Calculated properties

La$_2$Cu$_2$GeSn [No. 187] by HSE06 hybrid DFT → volume 24 Å³ per atom
PbO$_2$ [No. 12], uniaxial strain ε = +1% along [010] by HSE06 hybrid DFT → volume 15 Å³ per atom [expt.: unstrained PbO2 (P42/mnm): volume 13.88 Å³/atom (diffraction)]
NaBa$_2$AgBr$_6$ [No. 146], at 2 GPa by SevenNet-0 (machine-learned potential) → volume 32 Å³ per atom
SnPbGe$_7$Si [No. 8] by optPBE-vdW → volume 27 Å³ per atom
BaSrLa$_2$F$_{10}$ [No. 5] by HSE06 hybrid DFT → volume 16 Å³ per atom
kesterite Cu$_2$ZnSnSe$_4$, (100) biaxial strain, ε = +1% by vdW-DF3-opt1 → volume 23 Å³ per atom [expt.: unstrained Cu2ZnSnSe4 (I-42m): volume 22.93 Å³/atom (diffraction)]
Mg$_3$Y$_6$Cu$_2$Ni [No. 65], (010) biaxial strain, ε = +0.5% by r2SCAN+rVV10 → volume 24 Å³ per atom
Sc$_2$RhPd [No. 225] by DFT (PBEsol) → volume 17 Å³ per atom
Li$_2$PbO$_3$ [No. 15] by r2SCAN meta-GGA → volume 13 Å³ per atom
NbBSe [No. 166], uniaxial strain ε = +1.5% along [1$\bar{1}$00] by HSE06+D3(BJ) → volume 14 Å³ per atom
HfCoNiGa [Imm2] by PET-OMat-S (machine-learned potential) → volume 14 Å³ per atom
Rb$_2$TiCl$_4$Br$_2$ [No. 139], (001) biaxial strain, ε = +1.6% by r2SCAN+rVV10 → volume 29 Å³ per atom
B2 BaTe by r2SCAN meta-GGA → volume 38 Å³ per atom [expt.: BaTe (Fm-3m): volume 42.62 Å³/atom (diffraction)]
Li$_2$TaNbO$_6$ [No. 38] by AM05 → volume 14 Å³ per atom
YGaN$_2$ [No. 115] by PET-OMAD-S (machine-learned potential) → volume 14 Å³ per atom
Zr$_2$TaIr [No. 131] by DFT-LDA → volume 18 Å³ per atom
Y$_2$GaAlN$_4$ [No. 156] by PET-OMAD-S (machine-learned potential) → volume 14 Å³ per atom
SnGe8Pb3 [Pmm2] by DFT (PBEsol) → volume 28 Å³ per atom
monoclinic ORb$_2$SSeZn$_2$ [Cm] by HISS → volume 23 Å³ per atom
Cd$_3$SnS$_2$Te$_2$ [No. 156], at 6 GPa by PET-MAD-S 1.6 (machine-learned potential) → volume 28 Å³ per atom
SiGe [No. 51], at 3 GPa by Tersoff (force field) → volume 21 Å³ per atom
CdBeZn$_2$S$_4$ [No. 156] by DFT-LDA → volume 19 Å³ per atom
La$_3$AlS$_6$ [No. 156] by PET-OMAD-S+D3(BJ) (machine-learned potential) → volume 23 Å³ per atom
ReInAl$_2$ [No. 139] by SevenNet-0 (machine-learned potential) → volume 16 Å³ per atom